Computed values

According to DFT-PBEsol, KLiTlAs in R3m (on the lattice of KLiTlSb) has a shear modulus (Hill average) of 6.37 GPa, a Young's modulus (Hill average) of 15.84 GPa, an elastic constant C11 of 23.68 GPa, an elastic constant C12 of 7.92 GPa and an elastic constant C13 of 4.65 GPa.

According to DFT-r2SCAN, Pb3Ti2SnO9 in Cm has a lattice constant a of 9.977 Å, a lattice constant b of 5.629 Å, a lattice constant c of 6.944 Å, a density of 8.347 g/cm³, a mean distance to the nearest neighbour of 2.032 Å and a β of the conventional cell of 91.19 °.

At the DFT (LDA) level, CsZnAs3O6 in R3 shows a theoretical smallest direct gap of 2.926 eV.

At the DFT-PBEsol level, LaScAl2O6 in P4/mmm shows a volume of 10 Å³/atom.

As measured, unstrained BaYb2NiO5 (Immm) has a volume of 13.11 Å³/atom (diffraction). At the DFT-PBEsol level, BaYb2NiO5 in Immm (+1.5% uniaxial strain along [001]) (remark: doubtful) shows a volume of 13 Å³/atom.

At the MACE-MPA-0 (machine-learned potential) level, Sr2HfPtO6 in Fm-3m shows a bulk modulus of 162 GPa.

At the MACE-MPA-0 (machine-learned potential) level, Co3PtCu2 in Amm2 shows a bulk modulus of 178 GPa.

According to DFT-HSE06, YVSe4 in I41/a has a mean electron effective mass of 1.30 m_e.

Measurements on WN (phase not stated) find a density of 15940 kg/m³. At the DFT-r2SCAN level, WN in Pnma shows a lattice constant a of 5.731 Å, a lattice constant b of 2.853 Å, a lattice constant c of 5.003 Å, a density of 16.06 g/cm³, a mean distance to the nearest neighbour of 2.177 Å and a shortest distance from W to another atom of 2.177 Å.

At the DFT-HSE06 level, IrTi4Al5 in P4/mmm (remark: without LO-TO splitting) shows a highest zone-center phonon frequency of 386 cm-1.

According to DFT-r2SCAN, Al3NbMo4 in P4/mmm (-1.5% biaxial strain in the (100) plane, other dimensions held) has a density of states within about 0.2 eV of the Fermi level of 0.558 states/eV per atom, an energy relative to the unstrained cell of 11.19 meV/atom and a mean in-plane stress, positive in tension of -7.479 GPa.

At the DFT-PBEsol level, NiGe2P3 in Cm shows a formation energy of -0.2 eV/atom.

At the r2SCAN+rVV10 level, Cr2PdTe6 in P-31m (+1% uniaxial strain along [11-20], other dimensions held) shows a density of states within about 0.2 eV of the Fermi level of 0.387 states/eV per atom, a spin polarisation near the Fermi level of 20.44 %, a largest spin moment on one atom of 3.118 μB, an energy relative to the unstrained cell of 0.506 meV/atom and a uniaxial stress, positive in tension of 0.690 GPa.

At the PET-MAD-S 1.6 (machine-learned potential) level, Cd2NF in Fd-3m shows a volume of 14 Å³/atom.

According to DFT-PBEsol, Ge3SnC4 in Pm has a formation energy of 0.8 eV/atom.

At the SCAN level, As2SO2 in P1 (P1 order with 44% unlike pairs) (remark: doubtful: it includes the strain energy of another functional's geometry) shows an energy relative to the C2 order of -22.42 meV/atom.